First-principles data

When MgCN2 (R-3m) is calculated with r2SCAN meta-GGA, the electronic permittivity by r2SCAN is 3.21.
We ran r2SCAN meta-GGA on KZn4P3 (R-3m) and found that its density is 4.10 g/cm³, its energy above competing phases is -8 meV/atom and its cohesive energy is 2.52 eV/atom.
We ran r²SCAN+rVV10 on TlScSe2 (P-3m1, trigonal) and found that its net magnetic moment is 0.0 μB/atom.
In experiments on ZrH (P42/mmc), the volume is 13.01 Å³/atom (diffraction). We ran r2SCAN meta-GGA on rock-salt ZrH and found that its volume is 12 Å³/atom.
We ran r2SCAN meta-GGA on ThBi2 (P4/nmm, tetragonal) and found that its plasma energy in r2SCAN is 4.57 eV, its resistivity at 300 K of a square wire 8 nm wide in r2SCAN is 42.0 μΩ cm, its phonon-limited resistivity at 77 K by Ziman's formula in r2SCAN is 4.28 μΩ cm, its rise of the phonon-limited resistivity with temperature at 300 K in r2SCAN is 0.34 % per K, its Drude lifetime of the electrons at 300 K is 11.8 fs and its ratio of the highest to the lowest resistivity by direction in r2SCAN is 2.44.
We ran Boltzmann equation in PET-MAD, on a structure that the potential relaxed and DFT didn't on Ba3CaBi2Te (P212121, orthorhombic) (temperature: 300) and found that its mean lattice thermal conductivity at 300 K by the Boltzmann equation in a learned potential is 0.68 W/(m K), its lattice thermal conductivity in its best direction at 300 K by the Boltzmann equation in a learned potential is 0.71 W/(m K), its lattice thermal conductivity in its worst direction at 300 K by the Boltzmann equation in a learned potential is 0.65 W/(m K), its ratio of the best direction's lattice thermal conductivity to the worst's at 300 K by the Boltzmann equation in a learned potential is 1.09, its mean lattice thermal conductivity with one isotope of each element at 300 K by the Boltzmann equation in a learned potential is 0.68 W/(m K) and its mean width of the phonons, as a share of their frequency, at 300 K by the Boltzmann equation in a learned potential is 2.3 %.
When Ba5Cu42P10 (P4/mmm, tetragonal) is calculated with r2SCAN meta-GGA, the calculated band gap is 0.0 eV.
When Li5MgSiP (P-6m2, hexagonal) is calculated with r2SCAN meta-GGA, the density is 1.48 g/cm³, the energy above competing phases is 30 meV/atom and the cohesive energy is 2.72 eV/atom.
When ZrNCl (R-3m) (temperature: 300) is calculated with Boltzmann equation in PET-MAD, on a structure that the potential relaxed and DFT didn't, the mean lattice thermal conductivity at 300 K by the Boltzmann equation in a learned potential is 14.51 W/(m K), the mean lattice thermal conductivity with one isotope of each element at 300 K by the Boltzmann equation in a learned potential is 15.27 W/(m K), the mean width of the phonons, as a share of their frequency, at 300 K by the Boltzmann equation in a learned potential is 1.0 %, the share of the lattice thermal conductivity that is tunnelling between modes at 300 K by the Boltzmann equation in a learned potential is 1 %, the share of the heat-carrying phonons' scattering that is by four-phonon collisions at 300 K by the Boltzmann equation in a learned potential is 5 % and the free path beyond which half of the heat is carried at 300 K by the Boltzmann equation in a learned potential is 53.0 nm.
We ran r²SCAN+rVV10 on CsTi2Bi2O (P4/mmm, tetragonal) and found that its volume is 26 Å³/atom.
We ran r²SCAN with independent particles and HSE06's gap, where absorption reaches 1 per μm on delafossite CuAlO2 (R-3m, rhombohedral) (remark: by direct transitions alone, 0.49 eV above the indirect gap) and found that its photon energy at which absorption reaches 1 per μm is 3.98 eV.
We ran r2SCAN meta-GGA on CaSn2 (Cmcm, orthorhombic) and found that its share of sunlight that a flat surface absorbs is 25 %, its plasmonic quality −ε1/ε2 at 250 nm is 0.67, its reflectance at 250 nm is 51 % and its transmittance of daylight through a film 10 nm thick is 35 %.
We ran r2SCAN meta-GGA on CuTlInGa3 (P4/nmm) (no spin) and found that its volume is 21 Å³/atom.
When rhombohedral YOF (R-3m) is calculated with HSE06 hybrid DFT, the net magnetic moment is 0.0 μB/atom.
When Pt6HgIn5 (P-62m, hexagonal) is calculated with r²SCAN+rVV10, the calculated band gap is 0.0 eV.
When Sm3Ga5SiO14 (P3, trigonal) is calculated with r2SCAN meta-GGA, the volume is 12 Å³/atom.
We ran r2SCAN meta-GGA on NaInPb6 (P-6m2, hexagonal) and found that its net magnetic moment is 0.0 μB/atom.
When NbPtSi (Pnma, orthorhombic) is calculated with r²SCAN, from the optical spectrum, the plasma energy of the free electrons is 2.88 eV.
When NbAuZn (F-43m) is calculated with HSE06 hybrid DFT, the volume is 19 Å³/atom.
We ran r²SCAN+rVV10 on BiCl (C2/m, monoclinic) and found that its mean electron effective mass is 0.25 m_e.
When IrBe3 (P63/mmc, hexagonal) is calculated with r2SCAN meta-GGA, the density is 9.58 g/cm³, the cohesive energy is 5.08 eV/atom and the states at Fermi level is 0.26 per eV per atom.
When LuBiS3 (R3c, rhombohedral) is calculated with HSE06 hybrid DFT, the calculated band gap is 2.6 eV.
When K3SrSn (Cmcm, orthorhombic) is calculated with r²SCAN+rVV10, the density is 1.86 g/cm³ and the cohesive energy is 1.91 eV/atom.
We ran r2SCAN meta-GGA on β-CuN3 and found that its volume is 12 Å³/atom.